Simulation summary

crystal & symmetry & case & theory & result & lab value \\
\hline
ordered Hf$_{0.5}$Zr$_{0.5}$O$_{2}$ & P-4m2 & uniaxial strain ∥ [110]: +1.6% & DFT (PBEsol) & a-axis lattice constant 3.591 angstrom; c-axis length 5.143 angstrom; ρ$_{calc}$ 8.357 g/cm^3; average distance from each atom to its closest neighbor 2.072 angstrom; distance from zirconium to the closest atom in its first coordination shell 2.078 angstrom; maximum distance from Zr to its first-shell neighbors 2.078 angstrom & - \\
TaLuO$_{4}$ & P-4m2 & - & DFT (PBE) & a-axis lattice constant 3.575 angstrom; c-axis length 5.398 angstrom; ρ$_{calc}$ 10.11 g/cm^3; average distance from each atom to its closest neighbor 2.085 angstrom; distance from lutetium to the closest atom in its first coordination shell 2.154 angstrom; maximum distance from Lu to its first-shell neighbors 2.154 angstrom & TaLuO4 (phase not stated): density = 9.75 g/cm³ \\
rhombohedral LaAlO3 & R-3c & +1% biaxial strain in the (0001) plane & DFT (PBEsol) & a-axis lattice constant 5.406 angstrom; c-axis length 12.98 angstrom; ρ$_{calc}$ 6.484 g/cm^3; average distance from each atom to its closest neighbor 2.026 angstrom; distance from aluminum to the closest atom in its first coordination shell 1.911 angstrom; maximum distance from Al to its first-shell neighbors 1.911 angstrom & unstrained LaAlO3 (perovskite, R-3c): density = 6.532 g/cm³ (from unit-cell volume); unstrained LaAlO3 (pseudocubic, R-3c): a = 3.788 Å (single crystal, pseudocubic cell) \\
AlGa$_{2}$N$_{3}$ & P3m1 & pressure: 3 GPa & DFT (PBEsol) & a-axis lattice constant 3.143 angstrom; c-axis length 15.29 angstrom; ρ$_{calc}$ 5.293 g/cm^3; average distance from each atom to its closest neighbor 1.911 angstrom; distance from gallium to the closest atom in its first coordination shell 1.924 angstrom; maximum distance from Ga to its first-shell neighbors 1.950 angstrom & - \\
L12 FeNi3 & Pm-3m & +1% uniaxial strain along [111] & DFT (PBEsol) & a-axis lattice constant 3.494 angstrom; ρ$_{calc}$ 9.029 g/cm^3; average distance from each atom to its closest neighbor 2.461 angstrom; distance from nickel to the closest atom in its first coordination shell 2.461 angstrom; maximum distance from Ni to its first-shell neighbors 2.481 angstrom; mean transverse strain ε$_{trans}$ -0.214 % & unstrained FeNi3 (L1_2, Pm-3m): a = 3.555 Å \\
WMoSe4 & P-3m1 & at 3 GPa & rev-vdW-DF2 & a-axis lattice constant 3.271 angstrom; c-axis length 25.19 angstrom; ρ$_{calc}$ 8.477 g/cm^3; average distance from each atom to its closest neighbor 2.531 angstrom; distance from molybdenum to the closest atom in its first coordination shell 2.528 angstrom; maximum distance from Mo to its first-shell neighbors 2.528 angstrom & - \\
IrVCrC$_{2}$ & Pnnm & - & DFT (PBE) & a-axis lattice constant 8.162 angstrom; unit cell dimension b 8.963 angstrom; c-axis length 2.752 angstrom & - \\
MnFePtCo5 & Pmmm & -2% uniaxial strain along [010] & DFT (PBE) & a-axis lattice constant 3.662 angstrom; unit cell dimension b 5.023 angstrom; c-axis length 5.156 angstrom; ρ$_{calc}$ 10.52 g/cm^3; average distance from each atom to its closest neighbor 2.473 angstrom; distance from platinum to the closest atom in its first coordination shell 2.511 angstrom & - \\
BaSrBi & Imm2 & - & DFT (PBEsol) & a-axis lattice constant 5.125 angstrom; unit cell dimension b 5.173 angstrom; c-axis length 18.40 angstrom; ρ$_{calc}$ 5.907 g/cm^3; average distance from each atom to its closest neighbor 3.478 angstrom & - \\
ordered Hg$_{0.5}$Zn$_{0.5}$Se$_{0.25}$Te$_{0.75}$ & Pm & -1% (001) biaxial strain & DFT (PBE) & a-axis lattice constant 7.644 angstrom; unit cell dimension b 4.404 angstrom; c-axis length 14.91 angstrom; ρ$_{calc}$ 6.672 g/cm^3; average distance from each atom to its closest neighbor 2.653 angstrom; distance from zinc to the closest atom in its first coordination shell 2.479 angstrom & - \\
AuCu3-type Sn$_{3}$Th & - & - & r2SCAN meta-GGA & a-axis lattice constant 4.743 angstrom; ρ$_{calc}$ 9.156 g/cm^3; average distance from each atom to its closest neighbor 3.354 angstrom; distance from thorium to the closest atom in its first coordination shell 3.354 angstrom; maximum distance from Th to its first-shell neighbors 3.354 angstrom & a = 4.718 Å (compiled from Ferro), density = 9.3 g/cm³ (L12, 298 K, X-ray powder diffraction) \\
Er5Pr4Cr10Ge10 & Immm & - & DFT (PBE) & a-axis lattice constant 5.792 angstrom; unit cell dimension b 13.63 angstrom; c-axis length 14.42 angstrom & - \\